Formula, Symmetry, Theory, Shear modulus μ [GPa], Young's modulus of elasticity [GPa], Poisson's ratio, Crystallographic density D_x [g/cc], Bulk modulus [GPa], Elastic anisotropy index Aᵁ, experimental value
GdMgPd, P-62m, r2SCAN, 22.3, 60.9, 0.36, 7.24, 73.4, 0.71, -
Cu₄O(AsO₄)₂, P1̄, r2SCAN, 37.9, 97.3, 0.28, 5.01, 65.6, 1.6, -
Ca₃SnH₂, Cmcm, r2SCAN, 27.6, 66.8, 0.21, 3.04, 37.7, 0.42, -
SrAg₂TiS₄, I222, r2SCAN, 13.6, 37.2, 0.37, 4.35, 45.2, 0.29, -
VIr7, Fm-3m, r2SCAN, 239, 586, 0.23, 20.6, 356, 0.25, -
Hf₃PN₆, Cmc2₁, r2SCAN, 107, 276, 0.29, 9.55, 220, 0.75, -
UMn5P3, Pnma, r2SCAN, 81.5, 193, 0.18, 7.97, 101, 0.20, -
Ba₂AuSi₃, Fmmm, r2SCAN, 44.3, 108, 0.21, 5.87, 61.7, 0.29, -
TiCoPtZn, F4̄3m, r2SCAN, 73.6, 195, 0.32, 11.1, 184, 1.5, -
FeVSbO6, P42nm, r2SCAN+U, 114, 293, 0.28, 5.63, 224, 1.1, -
Ba₂Cu₂SbAs, P6̄m2, r2SCAN+rVV10, 33.4, 83.4, 0.25, 6.19, 54.7, 0.09, -
Ti₆PtGa₅, Immm, r2SCAN, 70.3, 179, 0.28, 7.42, 133, 0.75, -
Fe₂RhPt₂, C2/m, r2SCAN, 72.0, 195, 0.35, 14.3, 222, 2.0, -
wurtzite gallium(III) nitride, P6₃mc, r2SCAN, 114, 287, 0.26, 6.11, 197, 0.13, "shear modulus 121 GPa (hexagonal, Voigt average of measured single-crystal stiffnesses), Young's modulus 295 GPa (nanoindentation), Poisson's ratio 0.183 (298 K), density 6.1 g/cm³ (hexagonal, 293 K), bulk modulus 193 GPa (hexagonal, Voigt average of measured single-crystal stiffnesses)"
Sr₂LaMn₂O₇, I4mm, r2SCAN+U, 84.6, 215, 0.27, 5.92, 154, 0.04, -
Ti2AlC, R-3m, r2SCAN, 105, 253, 0.20, 4.02, 142, 0.61, "Ti2AlC (211 MAX phase, P63/mmc): density 4.1 g/cm³; Ti2AlC (MAX phase, P63/mmc): Young's modulus 277 GPa; Ti2AlC (P63/mmc): shear modulus 118 GPa, Poisson's ratio 0.19, bulk modulus 144 GPa (polycrystal, ultrasonic speeds of sound)"
C₁₂H₁₀CuN₂O₆, Cc, r2SCAN+rVV10, 10.9, 28.4, 0.30, 1.99, 20.2, 3.3, -
Sc4NSe3, Cmmm, r2SCAN, 67.0, 165, 0.23, 4.95, 102, 0.19, -
Hf₃V₂Ga₆, Pmmn, r2SCAN, 85.5, 208, 0.22, 9.54, 123, 0.04, -
Pt₆Cu₂B, Fm3̄m, r2SCAN, 42.5, 120, 0.41, 17.2, 228, 0.34, -
silver tetracyanoborate, P4̄3m, r2SCAN, 3.1, 9.0, 0.46, 1.95, 36.5, 1.7, "density 1.964 g/cm³ (cubic, X-ray density)"
FeTiRuO₆, P3̄1c, r2SCAN+U, 101, 258, 0.28, 5.34, 191, 0.22, -
MnRh₅Ga₄, P4/mmm, r2SCAN, 90.0, 235, 0.31, 10.3, 203, 0.02, -
Nb2Ni2Ru, P4/mbm, r2SCAN, 87.5, 234, 0.34, 9.55, 237, 0.10, -